According to DFT-HSE06, ZrNi2Cu [I4/mmm] (remark: without LO-TO splitting) has a highest phonon wavenumber at q = 0 (without LO–TO splitting) of 235 cm^-1. According to DFT-PBEsol, In5Al3Sb8 [Cm] (remark: without LO-TO splitting) has a highest phonon wavenumber at q = 0 (without LO–TO splitting) of 306 cm^-1. At the DFT-r2SCAN level, BeCd4Te5 [I-4] (under 2 GPa) (remark: without LO-TO splitting) shows a highest phonon wavenumber at q = 0 (without LO–TO splitting) of 433 cm^-1. At the SevenNet-l3i5 (machine-learned potential) level, tungsten digermanide [I4/mmm] ((001) biaxial strain, ε = -2%) (remark: without LO-TO splitting) shows a highest phonon wavenumber at q = 0 (without LO–TO splitting) of 270 cm^-1. According to SG4, Cd2ZrN2 [P-3m1] (remark: without LO-TO splitting) has a highest phonon wavenumber at q = 0 (without LO–TO splitting) of 569 cm^-1. According to PET-OMAD-S (machine-learned potential), IrSnTe4 [C2/m] (uniaxially strained by +1.5% along [001]) (remark: without LO-TO splitting) has a highest phonon wavenumber at q = 0 (without LO–TO splitting) of 163 cm^-1. According to DFT-PBEsol, YGaH6 [R-3m] (remark: without LO-TO splitting) has a highest phonon wavenumber at q = 0 (without LO–TO splitting) of 1493 cm^-1. According to DFT-r2SCAN, KPt2Se3 [R-3m] (remark: without LO-TO splitting) has a highest phonon wavenumber at q = 0 (without LO–TO splitting) of 225 cm^-1. According to rVV10, TaHfS3Se [P3m1] (remark: without LO-TO splitting) has a highest phonon wavenumber at q = 0 (without LO–TO splitting) of 333 cm^-1. At the DFT-HSE06 level, MgPt6Ag [Fm-3m] (remark: without LO-TO splitting) shows a highest phonon wavenumber at q = 0 (without LO–TO splitting) of 262 cm^-1. According to SevenNet-l3i5 (machine-learned potential), ruthenium dinitride [Pnnm] (remark: without LO-TO splitting) has a highest phonon wavenumber at q = 0 (without LO–TO splitting) of 922 cm^-1. At the r2SCAN+rVV10 level, GST-124 [R3m] (under +1.5% shear between [1-100] and [0001]) (remark: without LO-TO splitting) shows a highest phonon wavenumber at q = 0 (without LO–TO splitting) of 186 cm^-1. Experiment gives GeSb2Te4 (alloy, R-3m) a highest zone-centre phonon of 172.5 cm⁻¹ (film, Raman scattering at 633 nm). At the PET-OMat-S (machine-learned potential) level, BaSrNi4 [Immm] (remark: without LO-TO splitting) shows a highest phonon wavenumber at q = 0 (without LO–TO splitting) of 253 cm^-1. At the DFT-PBEsol level, InAl5N4As2 [R3] (+0.8% biaxial strain in the (0001) plane) (remark: without LO-TO splitting) shows a highest phonon wavenumber at q = 0 (without LO–TO splitting) of 781 cm^-1. According to MACE-MPA-0 (machine-learned potential), MgTa2S6 [Imm2] (remark: without LO-TO splitting) has a highest phonon wavenumber at q = 0 (without LO–TO splitting) of 441 cm^-1. According to DFT-PBEsol, Cs5H4F [R-3m] (remark: without LO-TO splitting) has a highest phonon wavenumber at q = 0 (without LO–TO splitting) of 714 cm^-1. According to DFT (LDA), KSrAs [F-43m] (remark: without LO-TO splitting) has a highest phonon wavenumber at q = 0 (without LO–TO splitting) of 152 cm^-1. At the MACE-MPA-0 (machine-learned potential) level, Hf3Mg2 [R-3m] (remark: without LO-TO splitting) shows a highest phonon wavenumber at q = 0 (without LO–TO splitting) of 295 cm^-1. At the DFT-PBEsol level, YPt4In [F-43m] (remark: without LO-TO splitting) shows a highest phonon wavenumber at q = 0 (without LO–TO splitting) of 247 cm^-1. At the DFT-r2SCAN level, BaSrS2O8 [R-3] (under 10 GPa) (remark: without LO-TO splitting) shows a highest phonon wavenumber at q = 0 (without LO–TO splitting) of 1188 cm^-1. At the DFT-PBEsol level, PdNiSn4 [P4/mmm] (under 2 GPa) (remark: without LO-TO splitting) shows a highest phonon wavenumber at q = 0 (without LO–TO splitting) of 183 cm^-1. At the DFT-r2SCAN level, beta-hafnium molybdate (uniaxially strained by +1.5% along [100]) (remark: without LO-TO splitting) shows a highest phonon wavenumber at q = 0 (without LO–TO splitting) of 1022 cm^-1. According to DFT-r2SCAN, K2Tl3InBr6 [C2] (remark: without LO-TO splitting) has a highest phonon wavenumber at q = 0 (without LO–TO splitting) of 126 cm^-1. At the PET-OMAD-S (machine-learned potential) level, CaGeSi [Imma] (remark: without LO-TO splitting) shows a highest phonon wavenumber at q = 0 (without LO–TO splitting) of 213 cm^-1. According to DFT-PBEsol, zinc-blende InP [F-43m] (-1% biaxial strain in the (110) plane) (remark: without LO-TO splitting) has a highest phonon wavenumber at q = 0 (without LO–TO splitting) of 302 cm^-1. Experiment gives unstrained InP (zinc blende, F-43m) a highest zone-centre phonon of 302 cm⁻¹ (confocal micro-Raman). At the PET-OMat-S (machine-learned potential) level, NaAgHgGeSSe3 [P1] ((010) biaxial strain, ε = -2%) (remark: without LO-TO splitting) shows a highest phonon wavenumber at q = 0 (without LO–TO splitting) of 344 cm^-1. At the DFT-r2SCAN level, Be3Zn2S3Se2 [R3m] (remark: without LO-TO splitting) shows a highest phonon wavenumber at q = 0 (without LO–TO splitting) of 609 cm^-1. At the DFT-HSE06 level, RbNa2H2F [I4/mmm] (remark: without LO-TO splitting) shows a highest phonon wavenumber at q = 0 (without LO–TO splitting) of 963 cm^-1. According to DFT-r2SCAN, Ag4CuNCl2 [Immm] (remark: without LO-TO splitting) has a highest phonon wavenumber at q = 0 (without LO–TO splitting) of 802 cm^-1. At the DFT-PBEsol level, Zr5MoN6 [P-3m1] (remark: without LO-TO splitting) shows a highest phonon wavenumber at q = 0 (without LO–TO splitting) of 537 cm^-1. At the MACE-MPA-0+D3(BJ) (machine-learned potential) level, LuZnPO [R-3m] (remark: without LO-TO splitting) shows a highest phonon wavenumber at q = 0 (without LO–TO splitting) of 477 cm^-1. At the DFT-PBEsol level, Fr2AgGaF6 [Fm-3m] ((111) biaxial strain, ε = -1.5%) (remark: without LO-TO splitting) shows a highest phonon wavenumber at q = 0 (without LO–TO splitting) of 488 cm^-1.